DFT results

GGA-PBEsol gives MgZrTeO6 in P312, no. 149 (+1% biaxial strain parallel to (11-20)) a cell volume per atom of 12.2 A^3/atom. TPSS gives Mg2AgAlSe4 in I-42m, no. 121 a cell volume per atom of 25.9 A^3/atom. GGA-PBEsol predicts that C15 HfV2 in Fd-3m, no. 227 has a cell volume per atom of 15.7 A^3/atom. Measurements on it find a volume of 16.87 Å³/atom (diffraction). GGA-PBEsol predicts that LaAgSb in I41md, no. 109 has a cell volume per atom of 26.6 A^3/atom. LDA predicts that TiSn2Se6 in C2/m, no. 12 has a cell volume per atom of 23.9 A^3/atom. PET-OMat-S (machine-learned potential) predicts that Fe3Ge in Pm-3n, no. 223 has a cell volume per atom of 12.0 A^3/atom. When Fe3Ge (P63/mmc) is measured, the volume is 12.21 Å³/atom (diffraction). rev-vdW-DF2 predicts that ilmenite-type lithium niobate has a cell volume per atom of 11.3 A^3/atom. When it is measured, the volume is 11.26 Å³/atom (diffraction). MS-PBEl gives CrAu4 in C2/m a cell volume per atom of 16.6 A^3/atom.